Q: What does PBEsol give for MgRu₂ZnGa₂ (space group P-3m1, trigonal) (remark: without LO-TO splitting)?
A: The highest-frequency Γ mode without LO–TO splitting is 329 cm-1.

Q: What does rVV10 give for 3R-moly disulfide (space group R3m, rhombohedral) (uniaxially strained by +2% along [1-100], zero transverse strain)?
A: The calculated VBM–CBM gap is 0.7 eV.

Task: estimate the HSE06 result for Pt7Ni2 (space group P-31m).
Answer: atomic volume 15 Å³/atom

Q: What does SevenNet-l3i5 (machine-learned potential) give for Li₂Ga₂SeTe₃ (space group C2, monoclinic)?
A: The G_Hill is 12.20 GPa, the Hill Young's modulus E_H is 31.90 GPa, the Hill-averaged Poisson ratio is 0.307, the longitudinal acoustic velocity (polycrystalline average) is 3.158 km s⁻¹, the polycrystalline shear wave velocity is 1.667 km s⁻¹ and the θ_D from the mean sound velocity is 180.4 K.

Task: estimate the WC result for Cu₃VS₃Se (space group R3m, rhombohedral) (uniaxially strained by +1.5% along [11-20]).
Answer: energy relative to the unstrained structure 0.723 meV per atom and uniaxial stress (tension positive) 0.793 GPa

Q: What does PBEsol+DMFT give for Ti₃Ga (space group I4/mmm, tetragonal)?
A: The largest paramagnetic-state d-shell local moment at long times is 0.201 μB, the largest instantaneous d-shell moment m_inst is 1.663 μB and the QP mass enhancement is 1.210.

Q: What does HISS give for RuCuAl₂ (space group R3m, rhombohedral)?
A: The atomic volume is 14 Å³/atom.

Task: estimate the SevenNet-l3i5 (machine-learned potential) result for PdPtAgGa (space group I4/mmm, tetragonal).
Answer: atomic volume 16 Å³/atom

Q: What does LDA give for AgAlSiS₄ (space group I-4, tetragonal)?
A: The calculated VBM–CBM gap is 2.8 eV.

Task: estimate the HSE06 result for CaZn₂Ga₂ (space group Fmmm, orthorhombic).
Answer: atomic volume 19 Å³/atom

Q: What does SevenNet-l3i5 (machine-learned potential) give for Rh3Sn (space group I4/mmm) (-2% biaxial strain in the (100) plane)?
A: The atomic volume is 16 Å³/atom.

Task: estimate the LDA (VWN) result for LaIr₃Zn₂ (space group P6/mmm, hexagonal).
Answer: near-Fermi-level density of states (DOS, window half-width ≈ 0.2 eV) 0.801 states/eV per atom

Q: What does PBEsol give for GaAl₂BSb₄ (space group Pmm2, orthorhombic)?
A: The enthalpy of formation is 0.1 eV atom⁻¹.

Q: What does r2SCAN give for LaYO₄ (space group P1, triclinic) (+1.5% isotropic strain within the (010) plane)?
A: The cell length a is 5.651 Å, the unit-cell parameter b is 5.530 Å, the lattice constant c is 5.915 Å, the volumetric mass density is 5.595 g/cm³, the average nearest-neighbour interatomic distance is 2.007 Å and the shortest Y nearest-neighbour distance is 2.210 Å.

Task: estimate the PET-OMat-S (machine-learned potential) result for Hf₂IrCo₃ (space group R-3m, rhombohedral).
Answer: lowest optical-branch frequency at the BZ center (negative for an imaginary mode) 74.28 cm-1

Task: estimate the PBEsol result for In2Ga2AsSbP2 (space group Pm).
Answer: enthalpy of formation -0.2 eV atom⁻¹

Task: estimate the PBEsol result for ScGa4AlAs6 (space group P3m1) (remark: doubtful).
Answer: mean electronic dielectric constant ε_∞ 12.61 and directionally averaged long-wavelength refractive index 3.551

Task: estimate the PBEsol result for elpasolite caesium silver antimony chloride.
Answer: volumetric mass density 3.988 g/cm³, average nearest-neighbour interatomic distance 2.859 Å, cell length a 10.57 Å and mean distance between the antimony site and the 6 closest atoms 2.639 Å
In experiments on it, a = 10.701 Å (powder X-ray diffraction).

Task: estimate the PET-OMat-S+D3(BJ) (machine-learned potential) result for SrRuZnH₆ (space group R3m, rhombohedral).
Answer: atomic volume 11 Å³/atom

Task: estimate the LDA result for galena (lead monosulfide) (uniaxially strained by +1% along [110], zero transverse strain).
Answer: energy relative to the unstrained structure 0.709 meV per atom and uniaxial stress (tension positive) 1.066 GPa

Q: What does r2SCAN give for VSn (space group Cmmm, orthorhombic)?
A: The atomic volume is 20 Å³/atom.

Q: What does HSEsol give for Ba2PbSiSe6 (space group C2) (remark: doubtful: the cell and its end members may not have kept one structure)?
A: The ΔH_mix relative to BaSiSe₃ (C2/m) and BaPbSe₃ (C2/m) is 41.70 meV per atom.

Q: What does HSE06 give for YMnRuP₂ (space group I-4m2, tetragonal)?
A: The atomic volume is 15 Å³/atom.

Q: What does PET-OMat-S (machine-learned potential) give for Ni₂CuAl₃ (space group Cmmm, orthorhombic) (P = 10 GPa)?
A: The atomic volume is 12 Å³/atom.